DFT-PBE gives Zn_{Ga} in ordered Mo3Ga0.5Al0.5 (Pm-3) (1 in 4) (remark: doubtful: it includes the strain energy of another functional's geometry) a substitution energy E_sub of 0.73 eV.
DFT (r2SCAN) predicts that a slab model of the (100) surface of hafnium monosilicide (HfSi) (about 14 Å thick, with Sc for the outermost Hf) has a work function φ of 2.20 eV.
DFT (LDA) predicts that a sheet of AgP2BiSe6 (R-3) (1 layer) has a calculated E_g^dir of 1.470 eV. When AgP2BiSe6 (R-3) is measured, the smallest direct gap is 1.67 eV (at 20 K, by thermoreflectance, on a thin flake).
DFT-PBEsol predicts that Cr_{Ti} (site 2 of 4) in Ti6CN5 (P2/m) (1 in 12) (remark: doubtful: it includes the strain energy of another functional's geometry) has a substitution energy E_sub of 2.95 eV.
DFT-PBEsol predicts that HfVS4 (Pc) has a mean atomic volume of 17.4 Å³/atom.
PBE+D3(BJ) gives neutral Cu_{i} in ordered WS1.5Se0.5 (P3m1) (under +1% of biaxial strain in the (0001) plane, 24-atom cell) a maximum host-atom displacement of 0.229 Å.
vdW-DF-C09 predicts that a (100)-oriented PtNi2 surface (Immm) (4.0 Å film) has a net spin moment of 0.68 μ_B/atom.
DFT-PBEsol predicts that 15R-zinc sulfide has a formation energy per atom of -0.81 eV per atom. Measurements on ZnS (cubic, F-43m) find a formation enthalpy of -205.2 kJ/mol (298 K).
WC predicts that a neutral W vacancy in WMoTe4 (P-6m2) (24-atom cell, from the pure elements) (remark: doubtful: it includes the strain energy of another functional's geometry) has a ΔE_f of 2.62 eV.
PET-OMat-S (machine-learned potential) predicts that cesium nickel chloride (CsNiCl3) (P63/mmc) has an arithmetic mean of the Voigt and Reuss shear moduli of 6.44 GPa, a Hill-averaged Young's modulus of 17.03 GPa, a C11 of 26.69 GPa, a C12 of 9.44 GPa, a C13 of 6.64 GPa and a C33 of 48.47 GPa. In experiments on it, the C11 is 35.8 GPa (295 K, ultrasonic phase comparison), the C13 is 10 GPa (295 K, ultrasonic phase comparison) and the C33 is 56.2 GPa (295 K, Brillouin scattering).
DFT-PBE predicts that a (11-20)-oriented CdZnSeTe surface (P3m1) (8.6 Å film) has an electron affinity (EA) of 3.79 eV.
DFT (LDA) gives neutral V_{Sn} (site 2 of 2) in Sn3Si4Ge7 (I-4m2) (28-atom cell) a calculated energy gap between occupied and unoccupied states of 0.000 eV.
DFT (LDA) gives the (110) surface of NiS (Fm-3m) (13.2 Å film) (remark: doubtful: it includes the strain energy of another functional's geometry) a surface formation energy of 1.08 J m⁻².
SevenNet-0 (machine-learned potential) gives TiTa2Al9 (C2/m) an incompressibility of 121 GPa.
DFT-PBE gives Sn2Si3C4Ge (P3m1) an a-axis lattice constant of 3.440 Å and a c of 14.44 Å.
hybrid DFT (HSE06) gives Nb_{Zr} (site 2 of 2) in Zr3SiO8 (Cmmm) (1 in 6) a calculated energy gap between occupied and unoccupied states of 2.051 eV, a net spin magnetization integrated over the cell of 1 μ_B and a maximum local spin moment of 0.751 μ_B.
DFT-PBEsol predicts that Li2Mg3As2Se (P4/mmm) has an a-axis lattice constant of 3.867 Å and a c of 9.859 Å.
DFT-PBE predicts that a (101)-oriented CuAl2-type AgIn2 surface (8.9 Å film) has a work function φ of 3.92 eV.
HSE06@PBE gives a (100) film of Al2O3 (about 12 Å thick, with Ga for the outermost Al) an electron affinity (EA) of 3.19 eV.
PBE+D3 gives a sheet of HgGeBr5Cl (remark: doubtful: it includes the strain energy of another functional's geometry) an alloy formation energy referenced to the corresponding HgGeCl6 and HgGeBr6 sheets of -1.359 meV/atom.
DFT (r2SCAN) predicts that NiSi2 (Fm-3m) has an average DOS within approximately ±0.2 eV of the Fermi level of 0.271 states/eV per atom and an average Fermi velocity of 6.652 10⁵ m/s.
DFT-PBE gives the (100) surface of CoPdGe2 (P21) (4.8 Å film) (remark: doubtful: it includes the strain energy of another functional's geometry) a surface formation energy of 0.72 J m⁻².
DFT-PBEsol gives Mg2Zn2Te3Se (R3m) a θ_D from elastic constants of 205.4 K.
DFT-PBE predicts that a (100)-oriented MnP-type rhodium germanide surface (11.3 Å film) (remark: doubtful: it includes the strain energy of another functional's geometry) has a surface formation energy of 1.94 J m⁻².